hexagonal BaGeSb (space group P6̄m2), on the lattice of BaGeAs / DFT (PBEsol) (remark: doubtful) / ⟨vF⟩: 6.656 10⁵ m/s
rhombohedral Hg₂Be₃S₃Te₂ (space group R3m) / MACE-MPA-0 (machine-learned potential) / G_Hill: 17.06 GPa / Young's modulus (Voigt–Reuss–Hill average): 45.94 GPa / C11: 66.86 GPa / C12: 39.18 GPa / C13: 36.69 GPa / C33: 93.82 GPa
Hf2InN (space group R3m) / r2SCAN meta-GGA / in-plane ρ0 × λ (⊥ c): 15.39 10⁻¹⁶ Ω m² / c-axis resistivity scaling figure of merit (ρ0λ): 22.21 10⁻¹⁶ Ω m²
Be2MgCdSe4 (space group I-4) / HISS / me*: 0.24 m₀
Ti2Sn (space group P63/mmc), at 4 GPa / DFT (PBEsol) (remark: without LO-TO splitting) / top zone-centre optical mode: 301 cm⁻¹
α-Bi2SeO5 (space group Aem2), +0.8% uniaxial strain along [001] / N12 / calculated direct gap Eg,dir: 3.134 eV
tetragonal SrHfO₃ / r2SCAN+D3(BJ)-ATM / ε(0): 33 [expt.: SrHfO3 (orthorhombic perovskite, Pnma): static permittivity 26.2 (300 K, parallel-plate capacitance)]
tetragonal Ba₂CoAgC (space group P4/mmm), at 6 GPa / vdW-DF2 (remark: without LO-TO splitting) / top zone-centre optical mode: 657 cm⁻¹
tetragonal Ni₄AuIn₃ (space group P4/mmm) / r2SCAN meta-GGA / average volume per atom: 15 Å³ per atom
β-CoAl, +2% biaxial strain in the (111) plane / r2SCAN meta-GGA / lowest optical-branch frequency at the BZ center (negative for an imaginary mode): 315.7 cm⁻¹
cubic GeS₂ (space group Pa3̄) / MS2 / electronic density of states near the Fermi level (within about 0.4 eV): 0.293 states/eV per atom
hexagonal TiIrAs (space group P6̄2m) / DFT-LDA / electronic density of states near the Fermi level (within about 0.2 eV): 0.825 states/eV per atom
tetragonal CaPtN (space group P4₂/mmc) / r2SCAN+SOC / average volume per atom: 17 Å³ per atom
hexagonal W₃Te₄ (space group P6₃/m), -3% uniaxial strain along [1-100] / DFT (PBEsol) (remark: without LO-TO splitting) / top zone-centre optical mode: 211 cm⁻¹
NbFeNiSi2 (space group I-4m2) / DFT (PBEsol) / average volume per atom: 13 Å³ per atom
cubic Mn₂CoAl (space group F4̄3m), +3% biaxial strain in the (110) plane, other dimensions held / r2SCAN+rVV10 / calculated band gap: 0.0 eV
orthorhombic CaMg₂CdO₄ (space group Cmmm), -1.5% biaxial strain in the (001) plane / PBEsol+D3(BJ) / direction-averaged optical dielectric constant: 4.044 / zero-frequency electronic refractive index (directional average): 2.011
orthorhombic GeO₂ (space group Ima2) / HSE06 hybrid DFT / calculated direct gap Eg,dir: 5.841 eV [expt.: GeO2 (rutile, P42/mnm): band gap 4.68 eV]
orthorhombic Al₃BP₃N (space group Pmm2) / DFT-LDA (remark: doubtful) / hole effective mass mh* harmonically averaged over directions: 0.522 m₀
hexagonal Nb₄B₂SnSb (space group P6̄m2) / HISS / calculated band gap: 0.0 eV
hexagonal VCrIr₃Ni₃ (space group P6̄m2) / r2SCAN meta-GGA / mean nearest-neighbor separation: 2.564 Å / lattice parameter a: 5.310 Å / cell parameter along the c axis: 4.122 Å / average of the 12 shortest interatomic distances from the Ni site: 2.610 Å
rhombohedral Ba₂IrCu (space group R3m), +1.5% biaxial strain in the (0001) plane / PET-OMAD-S (machine-learned potential) / lowest optical-branch frequency at the BZ center (negative for an imaginary mode): 52.64 cm⁻¹
antiperovskite Co₃InN / r2SCAN meta-GGA (remark: doubtful) / enthalpy of formation: 0.0 eV atom⁻¹
monoclinic Cu₂MgSiS₃Te (space group Cm) / DFT-LDA / calculated band gap: 1.0 eV
SrAuSn2Si (space group I4mm) / MS1 / electronic density of states near the Fermi level (within about 0.2 eV): 0.224 states/eV per atom
orthorhombic ScCdGaAl (space group Pmmm), on the lattice of ScZnGaAl / r2SCAN meta-GGA / mean nearest-neighbor separation: 2.844 Å / average of the 12 shortest interatomic distances from the Cd site: 2.861 Å
monoclinic CaCd₂C₃N₆ (space group C2/m) / rSCAN / calculated band gap: 3.0 eV
tetragonal PbAg₂Se₂ (space group I4/mmm) / r2SCAN meta-GGA / me*: 0.08 m₀
rhombohedral Zr₂VAl₃ (space group R3̄m), +1.2% uniaxial strain along [0001] / HSE06 hybrid DFT / lowest optical-branch frequency at the BZ center (negative for an imaginary mode): 138.2 cm⁻¹
trigonal BeZn₂Te₃ (space group P3m1) / HSE06 hybrid DFT / calculated band gap: 2.7 eV
ZnSe, +3% uniaxial strain along [110] / r2SCAN meta-GGA / E(ε) − E(0): 4.793 meV per atom / axial stress under uniaxial loading (tensile positive): 2.294 GPa
LiFeBr4 (space group I-4) / r2SCAN meta-GGA / hole effective mass mh* harmonically averaged over directions: 1.254 m₀ / largest atomic spin magnetic moment: 3.868 μB